| compound | symmetry | system | theory | remark | highest phonon wavenumber at q = 0 (without LO–TO splitting) [cm-1] | observed |
|---|---|---|---|---|---|---|
| AgInC₄P₂N₂ | No. 35 | - | PBEsol | without LO-TO splitting | 2227 | - |
| NaAgF₆ | No. 148 | under uniaxial strain of +2% in the [11̄00] direction | r2SCAN | without LO-TO splitting | 636 | - |
| indium orthoniobate | No. 216 | - | BEEF-vdW | without LO-TO splitting | 945 | InNbO4 (P2/c): highest zone-centre phonon 817 cm⁻¹ (powder, Raman spectroscopy) |
| gallium(I) chloride | No. 63 | under uniaxial strain of +0.8% in the [001] direction | PET-OMat-S+D3(BJ) (machine-learned potential) | doubtful: it relaxed to a cell whose proportions differ from the given one's by over 8%; without LO-TO splitting | 312 | - |
| Hf2S3Se | P-3m1 | - | MACE-MPA-0+D3(BJ) (machine-learned potential) | without LO-TO splitting | 326 | - |
| Au₄Pd₃ | No. 139 | using the Au₄Cu₃ cell parameters | PBEsol | without LO-TO splitting | 241 | - |
| WMoRh₂ | No. 47 | - | HSE06 | without LO-TO splitting | 250 | - |
| cubic potassium zinc trifluoride | - | - | PBEsol | without LO-TO splitting | 412 | highest zone-centre phonon 408.1 cm⁻¹ (single crystal, infrared reflectivity at room temperature) |
| rock salt indium(II) selenide | No. 225 | ε = +3% along [001], all other strain components zero | rev-vdW-DF2 | without LO-TO splitting | 98 | unstrained InSe (gamma (layered), R3m): highest zone-centre phonon 227 cm⁻¹ (Raman) |
| AgCuMgSnTe₄ | No. 82 | under uniaxial strain of -2% in the [001] direction | r2SCAN | without LO-TO splitting | 251 | - |
| Pd₉Al₂Cd | No. 164 | using the Pd₉CdIn₂ cell parameters | r2SCAN | without LO-TO splitting | 200 | - |
| CdHgZn₂Te₄ | No. 115 | - | PBEsol+D3 | without LO-TO splitting | 209 | - |
| S | P3221 | +0.75% uniaxial strain along [0001] | HSE06+D3 | without LO-TO splitting | 522 | unstrained S (orthorhombic (rhombic), Fddd): highest zone-centre phonon 473 cm⁻¹ (polycrystal, 300 K, Raman-active Ag internal mode, Raman scattering) |
| Hf₂ScN | No. 194 | under uniaxial strain of -2.4% in the [112̄0] direction | PET-OMAD-S (machine-learned potential) | without LO-TO splitting | 518 | - |
| TaS2H | R3m | - | HSE06+D3 | without LO-TO splitting | 1529 | - |
| TiPt2S2Se4 | C2/m | - | rVV10 | without LO-TO splitting | 288 | - |
| caesium lead triiodide | No. 140 | - | HSE06 | without LO-TO splitting | 112 | - |
| AuBiS₂ | No. 166 | (0001)-plane biaxial strain: +1.5%, cell clamped out of plane | HSE06 | without LO-TO splitting | 377 | - |
| MoNi₂Ga | No. 123 | - | HSE06 | without LO-TO splitting | 248 | - |
| V₃Mo₅ | No. 123 | (001)-plane biaxial strain: -1.5%, cell clamped out of plane | SevenNet-0 (machine-learned potential) | without LO-TO splitting | 236 | - |
| TiCoGe | P63/mmc | - | PET-OMat-S (machine-learned potential) | without LO-TO splitting | 330 | - |
| Zr₂WS₆ | No. 12 | - | rVV10 | doubtful: the cells may be in different spin or electronic states, so their differences needn't come from the stated change; without LO-TO splitting | 340 | - |
| HfNb₂WO₁₀ | No. 99 | - | HSE06 | without LO-TO splitting | 1028 | - |
| Ga₂B₂NAs₃ | No. 8 | - | PBEsol | without LO-TO splitting | 701 | - |